crystal, symmetry, case, method, result, measured
Ni6PdMn, P4/mmm, "point defect Zn_Ni (next to 4 Mn and 8 Ni), 8.33% Zn-doped", DFT-PBEsol, lattice constant a 3.574 Å; lattice constant c 7.074 Å; mean distance from the doped site to its 12 nearest neighbours 2.504 Å; change in volume per atom 1.169 %, -
NbWSe3Te, P3m1, "P substituting for Se (site 2 of 3), 1 in 12", PBE+D3(BJ), lattice constant a 3.382 Å; lattice constant c 13.01 Å; mean distance from the doped site to its 3 nearest neighbours 2.420 Å; change in volume per atom -0.554 %, -
sillimanite (Al2SiO5), Pnma, "N substituting for O (next to 1 Si), 1 in 20", DFT (r2SCAN), lattice constant a 7.697 Å; lattice constant b 5.777 Å; lattice constant c 7.541 Å; mean distance from the doped site to its nearest neighbour 1.708 Å; change in volume per atom 1.085 %, -
SrTiO3 (strontium titanate), P6_3/mmc, -, DFT-PBEsol, lattice constant a 5.549 Å; lattice constant c 13.69 Å, -
ZnGeAs2, -, "(110) film, about 8 Å thick", DFT (LDA), lattice constant a 6.812 Å; lattice constant b 6.812 Å; mean distance to the nearest neighbour 2.383 Å; height between the outermost atoms 6.648 Å, -
TiBiO3, P4mm, -, DFT-PBEsol, lattice constant a 3.949 Å; lattice constant c 4.016 Å; density 8.083 g/cm³; mean distance to the nearest neighbour 2.011 Å; mean distance from Ti to its 5 nearest neighbours 1.967 Å, -
Mo4Se3Te5, Cm, -, rVV10, lattice constant a 28.48 Å; lattice constant b 3.507 Å; lattice constant c 6.067 Å, -
Tl2TiF6, P-3m1, -, DFT-PBEsol, lattice constant a 5.881 Å; lattice constant c 4.786 Å; density 6.610 g/cm³; mean distance to the nearest neighbour 2.104 Å; mean distance from Tl to its 12 nearest neighbours 2.999 Å, "a = 5.961, c = 4.856 Å (powder X-ray diffraction)"
Ni2Pt3Co3, R3m, "point defect Cu_Pt (next to 3 Ni and 9 Pt), 8.33% Cu-doped", DFT-PBE, lattice constant a 2.654 Å; lattice constant c 50.90 Å; mean distance from the doped site to its 12 nearest neighbours 2.702 Å; change in volume per atom -1.070 %, -
MoWSSe3, P3m1, -, PBE+D3(BJ), lattice constant a 3.246 Å; lattice constant c 12.61 Å, -
Sc2AgNaTe4, P4/mmm, "point defect I_Te (next to 2 Ag and 4 Sc), substitution level 1/16", DFT (r2SCAN), lattice constant a 6.024 Å; lattice constant c 5.928 Å; mean distance from the doped site to its 6 nearest neighbours 3.149 Å; change in volume per atom 0.977 %, -
CrB-type strontium monosilicide, Cmcm, -, DFT-PBE, lattice constant a 4.816 Å; lattice constant b 11.40 Å; lattice constant c 4.048 Å; density 3.459 g/cm³; mean distance to the nearest neighbour 2.877 Å; shortest distance between two atoms 2.493 Å, "a = 4.826, b = 11.337, c = 4.052 Å (on the paper's own axes), density = 3.47 g/cm³ (CrB type (CaSi isotype), single crystal, X-ray density)"